First-principles data

When TaN2F4 (No. 2) (uniaxial strain ∥ [001]: -3%) is calculated with LDA, the density of states within about 0.2 eV of the Fermi level is 0.662 states/eV per atom. When RhP (rhodium monophosphide) (No. 194) is calculated with r2SCAN, the lowest optical phonon at the zone centre (negative if imaginary) is 33.83 cm⁻¹. We ran DD-PBE0 on CsSnF2Br (No. 8) (uniaxial strain ∥ [010]: +0.75%) and found that its calculated smallest direct gap is 5.101 eV. When NbWRu6Si4 (No. 139) is calculated with HSE06 (remark: without LO-TO splitting), the highest zone-center phonon is 436 cm⁻¹. When SrAsH (No. 160) is calculated with PBEsol, the static dielectric constant is 13.9. When Sc4SSe5 (No. 12) is calculated with HSE06 (remark: doubtful), the calculated smallest direct gap is 0.600 eV. When MgZn2CdS3Se (No. 8) is calculated with PBEsol, the hole mass (harmonic mean over directions) is 0.370 m_e, the shear modulus (Hill average) is 23.20 GPa, the Young's modulus (Hill average) is 62.16 GPa, the highest zone-centre vibration of the computed cell is 333.0 cm⁻¹, the energy of mixing from MgCd3S3Se and MgZn3S3Se in the Cm structure is 9.516 meV/atom and the Poisson's ratio (Hill average) is 0.340. When NbRuMo2 (F-43m) is calculated with LAK (remark: doubtful), the mean Fermi velocity is 3.380 10⁵ m/s. When SrGa2Po4 (No. 97) is calculated with PBEsol, the volume is 33.9 Å³ per atom. We ran r2SCAN on RbMgBiCl6 (No. 149) and found that its volume is 32.4 Å³ per atom. We ran r2SCAN on Hf3SeS5 (No. 146) and found that its calculated smallest direct gap is 1.792 eV. In the lab, Hf3SeS5 (alloy, P-3m1) shows a band gap of 1.73 eV (300 K, optical absorption edge). When Hf2CrN3 (No. 71) (+0.75% (001) biaxial strain) is calculated with MACE-MPA-0 (machine-learned potential), the energy relative to the unstrained cell is 1.401 meV/atom and the mean in-plane stress, positive in tension is 2.767 GPa. When Cd3Nd (No. 225) is calculated with HSE06 (remark: not the ground state), the calculated band gap is 0.00 eV. We ran r2SCAN on Bi2Se2Te (No. 139) and found that its density is 7.613 g/cm³, its mean distance to the nearest neighbour is 3.053 Å, its lattice constant a is 4.819 Å, its lattice constant c is 13.22 Å and its mean distance from the Se site to its 4 nearest neighbours is 2.856 Å. Experimentally, Bi2Se2Te (skippenite, R-3m) has a density of 7.94 g/cm³ (calculated from X-ray cell). When HfMoN2 (No. 51) is calculated with LDA (remark: doubtful: it includes the strain energy of another functional's geometry), the formation energy is -1.41 eV per atom. When Pt2CuAl (No. 225) is calculated with LDA, the volume is 13.3 Å³ per atom. When LiCaCl3 (R3c) is calculated with MS0, the volume is 23.7 Å³ per atom. When In4AuSb5 (No. 44) (in the In4GaSb5 lattice) is calculated with HSE06, the density of states within about 0.2 eV of the Fermi level is 0.441 states/eV per atom. We ran HSE12s on ZrAl2Ga (No. 123) (in the ZrZn2Ga lattice) and found that its density of states within about 0.2 eV of the Fermi level is 0.399 states/eV per atom and its mean Fermi velocity is 7.746 10⁵ m/s. When Ba2AuInO4 (No. 123) is calculated with SCAN (remark: doubtful), the hole mass (harmonic mean over directions) is 0.635 m_e. When Sr2Fe2OSe2F2 (No. 139) is calculated with LDA, the magnetic moment is 0.89 μB per atom. We ran PBEsol on Mg4NbVAs6 (No. 8) (remark: doubtful: it relaxed to a cell whose proportions differ from the given one's by over 8%) and found that its lowest optical phonon at the zone centre (negative if imaginary) is 43.04 cm⁻¹. We ran HSE06+BSE on Ca2AlGaTa2O10 (C2) and found that its binding energy of the lowest direct exciton is 0.822 eV, its energy of the lowest bright exciton is 4.735 eV and its refractive index at 589 nm with excitons is 2.062. We ran TASK on Zr4Rh4As3P (No. 215) (remark: doubtful) and found that its electron effective mass is 0.42 electron masses.